Computed values

cubic perovskite BaNbO₃ (at 15 gigapascals) was studied in HSEsol, where its density of electronic states g(E) within roughly 0.2 eV on either side of the Fermi level equals 0.162 states/eV per atom.
Ga₃NAs₂ (P3m1) (+2.4% biaxial strain parallel to (10-10)) was studied in HSEsol (remark: without LO-TO splitting), where its top zone-centre optical mode equals 581 cm^-1.
Zr₃WIn₂C₂ (P3m1) was studied in LDA (VWN), where its density of electronic states g(E) within roughly 0.2 eV on either side of the Fermi level equals 0.359 states/eV per atom.
Within rVV10, HfZrSnSe₆ (R3) is found to have a density of electronic states g(E) within roughly 0.2 eV on either side of the Fermi level of 0.248 states/eV per atom.
Within PBEsol, TeSeO₆ (R32) (2/2 superlattice) is found to have a reciprocal of the direction-averaged inverse hole effective mass of 3.021 m₀, a VRH shear modulus G of 110.5 GPa, a polycrystalline Young's modulus (Hill) of 249.4 GPa, a ν (Hill average) of 0.128, a vL (polycrystal) of 6.633 km/s and a shear sound speed (polycrystalline) of 4.332 km/s.
Within PBEsol+DMFT, inverse Heusler Fe₂CoGa is found to have a largest local d moment surviving at long times in the paramagnet of 2.440 Bohr magnetons and a largest instantaneous d-electron local moment of 2.687 Bohr magnetons.
hexagonal gallium nitride (+1% biaxial strain parallel to (11-20)) was studied in r²SCAN, where its mean atomic volume equals 12 Å^3/atom. When unstrained GaN (P63mc) is measured, the volume is 11.52 Å³/atom (diffraction).
Within PBEsol, SnSi₃ (P3m1) (uniaxial strain ε = -1% along [0001]) (remark: without LO-TO splitting) is found to have a top zone-centre optical mode of 464 cm^-1.
ZnPt₂In (Pmm2) (+1% biaxial strain parallel to (010)) was studied in AM05, where its density of electronic states g(E) within roughly 0.2 eV on either side of the Fermi level equals 0.274 states/eV per atom, its Fermi velocity averaged over the Fermi surface equals 10.24 10⁵ m/s, its ΔE vs. the undeformed cell equals 2.728 meV/atom and its average in-plane stress (σxx + σyy)/2 (tensile > 0) equals 2.557 GPa.
RuAl₂ (I4/mmm) was studied in LDA, where its mean atomic volume equals 13 Å^3/atom.
GaAlS₂Se (Cm) (uniaxial strain ε = -2.4% along [010]) was studied in PET-OMAD-S (machine-learned potential), where its ΔE vs. the undeformed cell equals 3.604 meV/atom and its applied uniaxial stress (σ > 0 for tension) equals -2.227 GPa.
Mg₂PtAg (Cmmm) was studied in LDA (remark: doubtful), where its density of electronic states g(E) within roughly 0.2 eV on either side of the Fermi level equals 0.313 states/eV per atom and its Fermi velocity averaged over the Fermi surface equals 8.994 10⁵ m/s.